RuNi (R-3m, no. 166) ((0001)-plane biaxial strain: +1%) was studied in SevenNet-0 (machine-learned potential), where its atomic volume equals 13 A^3/atom.
As measured, Ir2P (Fm-3m) has a volume of 14.19 Å³/atom (diffraction). Ir2P (Fm-3m, no. 225) was studied in AM05, where its atomic volume equals 14 A^3/atom.
When TiO2 (Pbca) is measured, the volume is 10.72 Å³/atom (diffraction). brookite TiO2 (Pbca) was studied in DFT-PBE, where its atomic volume equals 11 A^3/atom.
ZrTi3O8 (P-4m2, no. 115) was studied in DFT-PBE, where its atomic volume equals 12 A^3/atom.
Within DFT-PBEsol, AgCuO (Cmme, no. 67) is found to have an atomic volume of 15 A^3/atom.
AgMnAsO4 (P-1, no. 2) was studied in PBE+U, where its atomic volume equals 14 A^3/atom.
Measurements on MoS2 (R3m) at ambient pressure find a volume of 17.61 Å³/atom (diffraction). rhombohedral MoS2 (at 2 gigapascals) was studied in PET-MAD-S 1.6+D3(BJ) (machine-learned potential), where its atomic volume equals 17 A^3/atom.
Within PBE+D4, BiGaO3 (C2/m, no. 12) (+1.6% uniaxial deformation along [001]) is found to have an atomic volume of 14 A^3/atom.
TiSi3O8 (R3m, no. 160) (-1.5% uniaxial deformation along [1-100]) was studied in PET-OMat-S (machine-learned potential), where its atomic volume equals 18 A^3/atom.
In experiments on ZrO2 (Fm-3m) at ambient pressure, the volume is 10.99 Å³/atom (diffraction). cubic ZrO2 (Fm-3m, no. 225) (at 7.5 gigapascals) was studied in SevenNet-0 (machine-learned potential), where its atomic volume equals 11 A^3/atom.
MoSSe (P-3m1, no. 164) was studied in PBE+D3(BJ), where its atomic volume equals 19 A^3/atom.
In the lab, unstrained CoSi2 (Fm-3m) shows a volume of 12.87 Å³/atom (diffraction). Within DFT (LDA), CaF2-type CoSi2 (+2.4% uniaxial deformation along [111]) is found to have an atomic volume of 12 A^3/atom.